DFT results

## HgCs2Se2 (Pbam), after r2SCAN+rVV10 structural relaxation
r2SCAN0 results
computed band gap: 3.7 eV
expt.: optical gap = 2.9 eV (powder, diffuse reflectance onset)

## KSb5S8 (Pc), after r2SCAN+rVV10 structural relaxation
r2SCAN0 results
computed least direct gap: 3.02 eV
expt.: optical gap = 1.82 eV (crystalline)